First-principles data

Mn2S3 (space group R-3c)
functional: CHGNet 0.3.0 (machine-learned potential)
remark: not the ground state
volume: 14.7 Å3/atom

NbTi5O12 (space group C2/m)
functional: PET-MAD-S 1.6 (machine-learned potential)
volume: 10.6 Å3/atom

Tl2Ga2SSe3 (space group P3m1, No. 156)
functional: HSE06 hybrid DFT
remark: doubtful: the step to a band edge, which was taken from another method's bands, may not hold here
calculated E_g: 0.29 eV

Ga2Al2GeO8 (space group C2/m, No. 12)
functional: DFT (PBEsol)
directionally averaged hole effective mass (harmonic mean): 2.961 m₀

B2 ZnEr (space group Pm-3m)
functional: r2SCAN meta-GGA
D(E) averaged from about 0.2 eV below to about 0.2 eV above E_F: 1.288 states/eV per atom
average Fermi velocity: 2.414 10⁵ m/s
electron spin polarization in an energy window around E_F: -46.40 %
largest local magnetic moment (spin contribution): 2.777 μ_B

Sn4S7Se (space group P3m1, No. 156)
functional: PBE+D3(BJ)
unit-cell edge length a: 3.689 Å
unit cell dimension c: 23.31 Å
ρ: 4.705 g/cm³
average nearest-neighbor distance ⟨d_NN⟩: 2.597 Å
minimum distance from Se to its nearest neighbors: 2.686 Å
longest Se–X distance (X = first-shell neighbor): 2.686 Å

BaAl2HfO6 (space group I-42m, No. 121)
functional: r2SCAN meta-GGA
m_e*: 1.61 m₀

Pt3SeS5, 2D form
functional: rSCAN
remark: doubtful
ionization potential: 6.71 eV

cesium sodium indium chloride (space group P4/mmm, No. 123), 8 GPa
functional: DFT (PBEsol)
remark: doubtful
directionally averaged hole effective mass (harmonic mean): 1.511 m₀

La5Pb3Br (space group P6_3/mcm, No. 193)
functional: HSE06 hybrid DFT
calculated E_g: 0.00 eV

AgCuAl2 (space group P-6m2, No. 187)
functional: DFT (PBEsol)
unit-cell edge length a: 2.850 Å
unit cell dimension c: 8.389 Å
ρ: 6.344 g/cm³
average nearest-neighbor distance ⟨d_NN⟩: 2.610 Å
minimum distance from Al to its nearest neighbors: 2.552 Å
longest Al–X distance (X = first-shell neighbor): 2.850 Å

MnFeCo6 (space group P4/mmm, No. 123)
functional: PET-OMat-S (machine-learned potential)
volume: 10.2 Å3/atom

rock-salt tin arsenide
functional: DFT (PBE)
E_f: -0.06 eV per atom

WMoS2Te2 (space group Cm, No. 8), biaxially strained by -0.75% in the (100) plane
functional: r²SCAN+D3(BJ)
calculated direct band gap: 1.297 eV

GaAlAsSb (space group Pmm2, No. 25)
functional: HSE06 hybrid DFT
calculated E_g: 0.87 eV

Fe3SeO6 (space group R3, No. 146)
functional: PET-OMat-S (machine-learned potential)
bulk modulus: 72 GPa

manganese tetraboride (space group Pnnm, No. 58), magnetic moments reversed on every other (001) plane
functional: DFT (PBE)
calculated E_g: 0.00 eV

Ti2MnOs (space group Fm-3m, No. 225)
functional: DFT (PBE)
unit-cell edge length a: 6.091 Å
ρ: 10.02 g/cm³
average nearest-neighbor distance ⟨d_NN⟩: 2.638 Å
minimum distance from Mn to its nearest neighbors: 2.638 Å
longest Mn–X distance (X = first-shell neighbor): 2.638 Å

B1 silicon carbide, ε_[111] = +3.6%, uniaxial
functional: PBE+D3(BJ)
D(E) averaged from about 0.2 eV below to about 0.2 eV above E_F: 0.148 states/eV per atom
strain-induced change in total energy: 21.43 meV per atom
σ_uniaxial (tensile > 0): 23.37 GPa

Nb2CrCo3 (space group P6_3/mmc, No. 194)
functional: PET-OMat-S (machine-learned potential)
volume: 12.9 Å3/atom

Hf2Ti2Ni4Si7 (space group I4/mmm, No. 139)
functional: DFT (PBE)
unit-cell edge length a: 12.74 Å
unit cell dimension c: 5.027 Å

selenium (space group P3_121, No. 152), biaxially strained by +3% in the (0001) plane
functional: PET-OMat-S+D3(BJ) (machine-learned potential)
strain-induced change in total energy: 4.206 meV per atom
average in-plane stress (tensile positive): 0.851 GPa

C15 CaPd2 (space group Fd-3m, No. 227), 1.5 GPa
functional: DFT (PBE)
volume: 19.1 Å3/atom

Sn3S2Se4, 2D form
functional: HSE06 hybrid DFT
remark: doubtful
ionization potential: 6.49 eV

WMo3Te8 (space group Pmm2, No. 25), biaxially strained by +0.8% in the (010) plane
functional: TASK
directionally averaged hole effective mass (harmonic mean): 1.198 m₀

Ni3Al4 (space group C2/m)
functional: r2SCAN meta-GGA
D(E) averaged from about 0.2 eV below to about 0.2 eV above E_F: 0.470 states/eV per atom

ZrPbSi2Ge4 (space group Pm, No. 6)
functional: DFT-LDA
remark: doubtful: it includes the strain energy of another functional's geometry
E_f: 0.06 eV per atom

SnSi5C6 (space group P3m1)
functional: PET-MAD-S 1.6 (machine-learned potential)
E_f: -0.06 eV per atom

Rh2O3(II)-type indium oxide, +1.5% biaxial strain in (001), no Poisson relaxation
functional: r2SCAN meta-GGA
remark: doubtful
directionally averaged hole effective mass (harmonic mean): 2.256 m₀

PtCoNiAl (space group P4mm, No. 99)
functional: DFT (PBE)
c-axis unscreened plasma energy: 4.263 eV
direction-averaged ρλ: 10.22 10⁻¹⁶ Ω m²
basal-plane ρλ: 9.391 10⁻¹⁶ Ω m²
c-axis resistivity scaling figure of merit (ρ_0λ): 12.42 10⁻¹⁶ Ω m²

FePt (space group Pm-3m)
functional: DFT (PBEsol)
remark: not the ground state
E_f: 0.00 eV per atom
experiment: FePt (P4/mmm): formation enthalpy = -45.9 kJ/mol (give or take 0.02)

Ge3Si3N8 (space group P-6, No. 174), biaxially strained by -3% in the (0001) plane
functional: DFT (PBEsol)
relative change in the (0001) interplanar spacing: 1.456 %